Calculated properties

crystal  space group  system  theory  remark  result  measured
cubic diamond (carbon)  -  -  DFT (PBE)  -  G_VRH 517.9 GPa; isotropic Young's modulus in the Voigt–Reuss–Hill (VRH) scheme 1113 GPa; stiffness matrix element C11 1050 GPa; stiffness matrix element C12 128.2 GPa; stiffness matrix element C44 559.6 GPa  shear modulus = 534 GPa, Young's modulus = 1000 GPa (diamond), C11 = 1076 GPa (diamond, single crystal, 298 K, adiabatic), C12 = 125 GPa (cubic, single crystal), C44 = 577.4 GPa (cubic, 298 K)
SnBiSbSe4  -  two-dimensional crystal  DFT (PBE)  -  unit cell dimension a 4.159 Å; mean nearest-neighbour distance 2.911 Å; thickness excluding van der Waals radii 10.51 Å  -
GaBO2S  Ima2  +3.6% shear strain between [010] and [001]  AM05  -  conduction-band effective mass 0.35 m_0  -
Al2B3N4Sb  Cm  on the lattice of Al2B3N4As  DFT (PBEsol)  doubtful  density of electronic states g(E) within roughly 0.2 eV on either side of the Fermi level 0.087 states/eV per atom  -
CrNiAs2Se6  C2  -  rev-vdW-DF2  -  shortest bond length from Ni to its first coordination sphere 2.420 Å; maximum first-shell Ni–neighbour separation r_max 2.440 Å  -
VO2 (vanadium dioxide)  P21/c  on the lattice of ZrO2  DFT (PBE)  -  highest spin magnetic moment among all atomic sites 1.034 μ_B  -
Fe3Pt2Ni5  C2/m  -  DFT (LDA)  doubtful: it includes the strain energy of another functional's geometry  formation energy from the elements 0.01 eV per atom  -
Sc2TaVO8  I-4  -1% biaxial strain in the (001) plane  DFT (r2SCAN)  -  direction-averaged hole mass m_h (harmonic mean) 2.258 m_0; E_strained − E_unstrained 2.828 meV atom⁻¹; mean in-plane stress (negative in compression) -4.314 GPa  -
In7AlN6Sb2  Pm  -  DFT (r2SCAN)  -  ⟨d⟩ from the N site to its 4 NNs 2.196 Å  -
cristobalite-type boron phosphate  I-4  -1.5% uniaxial strain along [110]  DFT (r2SCAN)  -  E_strained − E_unstrained 0.775 meV atom⁻¹; stress along the uniaxial loading direction (positive for tension) -1.573 GPa  -
MnRhB2P2  Pm  -  DFT (PBEsol)  -  mass density 6.062 g/cm^3; mean nearest-neighbour distance 2.069 Å; unit cell dimension a 4.258 Å; lattice parameter b 3.108 Å; c-axis lattice parameter 5.171 Å; lattice parameter β (conventional cell) 104.9 degrees  -
YAlO3 (yttrium orthoaluminate)  Cm  -  rSCAN  doubtful: it includes the strain energy of another functional's geometry  formation energy from the elements -3.40 eV per atom  YAlO3 (perovskite, Pnma): formation enthalpy = -1813.4 kJ/mol (298 K)